| Compound | Symmetry | Method | Formation energy [eV per atom] | observed |
|---|---|---|---|---|
| Sm2MgCu2 | P4/mbm, tetragonal | r2SCAN | -0.22 | - |
| TiO(SO4) | C2/c, monoclinic | r2SCAN | -2.22 | TiO(SO4) (phase not stated): formation enthalpy = -1637 kJ/mol (298 K) |
| Ba5Ag6 | Cmmm | r2SCAN | -0.26 | - |
| NaPd2AuSi2 | Imma, orthorhombic | r2SCAN | -0.47 | - |
| Ta3N5 | Cmcm, orthorhombic | r2SCAN | -1.27 | formation enthalpy = -849.8 kJ/mol (powder, high-temperature oxide melt drop solution calorimetry) |
| BiBO3 | P2_1/c, monoclinic | r2SCANh | -1.98 | - |
| Si2TeSe | Pm, monoclinic | r2SCAN+rVV10 | 0.18 | - |
| Li5Bi2Fe3O10 | P1, triclinic | r2SCAN+U | -1.65 | - |